[r2SCAN meta-GGA] Ta3Al (Pm-3n): plasma frequency = 4.58 eV, rms Fermi velocity = 3.20 ×10⁵ m/s, resistivity times mean free path = 8.07 ×10⁻¹⁶ Ω m²
[r2SCAN meta-GGA] ordered Zr0.5Ti0.5Fe (Fm-3m): plasma frequency = 5.59 eV, rms Fermi velocity = 5.08 ×10⁵ m/s, resistivity times mean free path = 8.57 ×10⁻¹⁶ Ω m², spin polarisation of current = 26 %
[r2SCAN meta-GGA] PdAg2Al6 intermetallic (Immm): plasma frequency = 7.77 eV, rms Fermi velocity = 11.5 ×10⁵ m/s, resistivity times mean free path = 9.74 ×10⁻¹⁶ Ω m², lowest plasma frequency = 7.57 eV, highest plasma frequency = 7.99 eV, resistivity times mean free path along best axis = 9.18 ×10⁻¹⁶ Ω m²
[r2SCAN meta-GGA] Ni8Ga intermetallic (I4/mmm): plasma frequency = 5.61 eV, rms Fermi velocity = 3.83 ×10⁵ m/s, resistivity times mean free path = 7.39 ×10⁻¹⁶ Ω m², lowest plasma frequency = 5.58 eV, highest plasma frequency = 5.66 eV, resistivity times mean free path along best axis = 7.23 ×10⁻¹⁶ Ω m²
[r2SCAN meta-GGA] Sr6Au2P (Pnnm): plasma frequency = 1.96 eV, rms Fermi velocity = 3.21 ×10⁵ m/s, resistivity times mean free path = 44.0 ×10⁻¹⁶ Ω m², lowest plasma frequency = 1.74 eV, highest plasma frequency = 2.27 eV, resistivity times mean free path along best axis = 34.1 ×10⁻¹⁶ Ω m²
[r2SCAN+rVV10] Ba2CuZrS5 (Cmc21): plasma frequency = 1.56 eV, rms Fermi velocity = 2.34 ×10⁵ m/s, resistivity times mean free path = 50.0 ×10⁻¹⁶ Ω m², lowest plasma frequency = 0.37 eV, highest plasma frequency = 2.36 eV, resistivity times mean free path along best axis = 23.2 ×10⁻¹⁶ Ω m²
[r2SCAN meta-GGA] Sr3La3Au4 intermetallic (Amm2): plasma frequency = 1.89 eV, rms Fermi velocity = 2.49 ×10⁵ m/s, resistivity times mean free path = 37.1 ×10⁻¹⁶ Ω m², lowest plasma frequency = 1.56 eV, highest plasma frequency = 2.28 eV, resistivity times mean free path along best axis = 27.1 ×10⁻¹⁶ Ω m²
[r2SCAN meta-GGA] YFe4Ni8 intermetallic (I4/mmm): plasma frequency = 4.38 eV, rms Fermi velocity = 3.07 ×10⁵ m/s, resistivity times mean free path = 11.1 ×10⁻¹⁶ Ω m², lowest plasma frequency = 4.18 eV, highest plasma frequency = 4.76 eV, resistivity times mean free path along best axis = 8.42 ×10⁻¹⁶ Ω m²
[r2SCAN meta-GGA] SrNiZn3 intermetallic (Pm-3m): plasma frequency = 3.94 eV, rms Fermi velocity = 5.91 ×10⁵ m/s, resistivity times mean free path = 20.0 ×10⁻¹⁶ Ω m²
[r2SCAN meta-GGA] Ni2PtAl intermetallic (I-4m2): plasma frequency = 5.23 eV, rms Fermi velocity = 3.18 ×10⁵ m/s, resistivity times mean free path = 9.12 ×10⁻¹⁶ Ω m², lowest plasma frequency = 4.62 eV, highest plasma frequency = 6.28 eV, resistivity times mean free path along best axis = 7.46 ×10⁻¹⁶ Ω m²
[r2SCAN meta-GGA] BaFe2C2 (I4/mmm): plasma frequency = 2.00 eV, rms Fermi velocity = 2.23 ×10⁵ m/s, resistivity times mean free path = 30.2 ×10⁻¹⁶ Ω m², lowest plasma frequency = 1.71 eV, highest plasma frequency = 2.12 eV, resistivity times mean free path along best axis = 26.5 ×10⁻¹⁶ Ω m²
[r2SCAN meta-GGA] FeSn intermetallic (C2/m): plasma frequency = 4.62 eV, rms Fermi velocity = 5.50 ×10⁵ m/s, resistivity times mean free path = 14.9 ×10⁻¹⁶ Ω m², lowest plasma frequency = 3.74 eV, highest plasma frequency = 5.34 eV, resistivity times mean free path along best axis = 11.3 ×10⁻¹⁶ Ω m²; vs observed: FeSn (P6/mmm): plasma energy = 1.62 eV (single crystal, in the basal plane)